Computed values

r2SCAN predicts that TiF2Cl2 (space group Cmmm) (ε_biax = +1% in the (010) plane) (remark: doubtful) has a direction-averaged hole mass mh (harmonic mean) of 1.531 m_0. r2SCAN predicts that ordered Hf0.25Zr0.75O2 (space group I-42m) (pressure: 3 GPa) has a min. optical phonon freq. at Γ (imag. as negative) of 86.86 cm^-1. MACE-MPA-0 (machine-learned potential) gives NiAs-type nickel bismuthide (ε_biax = -1.6% in the (11-20) plane) a V/N of 19.6 Å^3/atom. r2SCAN gives TiCo (space group Pm-3m) (ε_biax = -0.75% in the (001) plane) a net spin moment of 0.43 Bohr magnetons per atom. PBE+D3(BJ) gives Mg3ZnO4 (space group P4/mmm) a Voigt–Reuss–Hill shear modulus of 115.4 GPa, an aggregate Young's modulus Y (VRH) of 279.4 GPa and a total energy with respect to the Pm-3m structure of 1.35 meV per atom. r2SCAN predicts that HfMoSe2Te2 (space group P2/m) has a density of states within about 0.2 eV of the Fermi energy of 0.625 states/eV per atom. PBE predicts that an isolated sheet of titanium disulfide (at the lattice parameters of ZrS2) (remark: without LO-TO splitting) has a highest Γ-point phonon frequency of 301 cm^-1. HSE06@PBE gives wurtzite aluminum arsenide a calculated energy band gap of 2.36 eV. Experimentally, AlAs (zinc blende, F-43m) has a band gap of 2.15 eV (300 K, indirect). LDA gives Ta2HfC3 (space group I4/mmm) (remark: doubtful: it includes the strain energy of another functional's geometry) a ΔHf of -0.81 eV atom⁻¹. PBE predicts that LaLuAl2O6 (space group R32) (ε_biax = +2% in the (0001) plane) has a calculated energy band gap of 4.76 eV. rev-vdW-DF2 predicts that WO3 (space group P4/nmm) has a V/N of 13.9 Å^3/atom. Experimentally, WO3 (P4/nmm) has a volume of 13.83 Å³/atom (diffraction). PBEsol predicts that ordered ZnSe0.5S0.25Te0.25 (space group Pm) (ε_biax = -0.75% in the (010) plane) has a direction-averaged hole mass mh (harmonic mean) of 0.239 m_0, a strain energy Es of 1.196 meV per atom and a mean in-plane normal stress in the tension-positive convention of -0.905 GPa. rVV10 predicts that ordered GeS0.25Se0.75 (space group Pm) has a calculated Eg^dir of 1.072 eV. PBEsol predicts that ordered Ga0.5Al0.5As0.25Sb0.75 (space group R3m) has a ΔHf of -0.16 eV atom⁻¹. MACE-MPA-0 (machine-learned potential) predicts that an isolated sheet of lead telluride (remark: without LO-TO splitting) has a highest Γ-point phonon frequency of 130 cm^-1. PBEsol predicts that Ni7Si4 (space group P-6m2) (+3% biaxial strain in the (0001) plane, other dimensions held) has a mean NN distance of 2.327 Å, a shortest Ni–neighbor distance in the first coordination shell of 2.273 Å and a distance from nickel to the furthest atom in its first coordination sphere of 2.599 Å. optB88-vdW predicts that AlTaN2O (space group Fmmm) (remark: doubtful) has a density of states within about 0.2 eV of the Fermi energy of 0.041 states/eV per atom. r2SCAN predicts that lead zirconate (space group Amm2) (uniaxial strain ∥ [100]: -1.6%) has an electron band mass of 0.36 m_0. HSE06@PBE gives ordered KCl0.75Br0.25 (space group Pmmm) (ε_biax = +2.4% in the (010) plane) a calculated energy band gap of 5.98 eV. LDA predicts that GaZn (space group P4/mmm) (at the lattice parameters of AgZn) has a min. optical phonon freq. at Γ (imag. as negative) of 144.0 cm^-1. PBEsol predicts that TiTaVSi6 (space group P2) (uniaxial ε_[010] = +3%, ε⊥ = 0) has a density of states within about 0.2 eV of the Fermi energy of 0.323 states/eV per atom, a strain energy Es of 16.13 meV per atom and a uniaxial stress (+ tensile, − compressive) of 12.45 GPa. vdW-DF-C09 gives Pt3Ni3P2 (space group P-4m2) a V/N of 12.8 Å^3/atom. LDA predicts that AuMn2NiO4 (space group Pmmm) has a V/N of 10.2 Å^3/atom. TPSS predicts that VW2MoS8 (space group P3m1) (at the lattice parameters of TaW2MoS8) has a density of states within about 0.4 eV of the Fermi energy of 0.139 states/eV per atom, a spin polarization near EF of -28.76 % and a largest on-site spin moment of 0.790 Bohr magnetons. LDA gives antimony triiodide (space group P-31m) a Voigt–Reuss–Hill shear modulus of 6.75 GPa, an aggregate Young's modulus Y (VRH) of 17.29 GPa, an elastic stiffness c11 of 29.23 GPa, an elastic stiffness c12 of 9.73 GPa and an elastic stiffness c13 of 5.87 GPa. HSE06@PBE predicts that 4H-silicon carbide (starting from P63mc structure 1) has a calculated energy band gap of 3.16 eV. In experiments on it, the band gap is 3.3 eV (4H, approximate). LDA+U gives BaCaVO4 (space group I4mm) a density of states within about 0.2 eV of the Fermi energy of 0.324 states/eV per atom, a spin polarization near EF of 100 % and a largest on-site spin moment of 1.040 Bohr magnetons. PBEsol predicts that polar orthorhombic hafnium oxide (space group Pca2_1) (ε_biax = +3% in the (001) plane, all other strains zero) has a min. optical phonon freq. at Γ (imag. as negative) of 95.90 cm^-1, an ε∞ (isotropic average) of 5.043 and a mean long-wavelength refractive index of 2.246. Experimentally, unstrained HfO2 (phase not stated) has an electronic permittivity of 4 (from refractive index squared) and a refractive index of 1.95 (infrared). AM05 gives RbHgF3 (space group Pm-3m) (ε_biax = +3% in the (001) plane) a strain energy Es of 9.155 meV per atom and a mean in-plane normal stress in the tension-positive convention of 2.431 GPa. PBEsol predicts that sodium germanate (space group Cmc2_1) has a V/N of 14.0 Å^3/atom. When Na2GeO3 (Cmc21) is measured, the volume is 13.83 Å³/atom (diffraction). PBEsol gives Ba2NbSnO6 (space group P4/mmm) (pressure: 12 GPa) a Fermi-level density of states of 0.425 states/eV per atom. PBE+D3 gives NaInS2 (space group Pna2_1) an electron band mass of 0.30 m_0.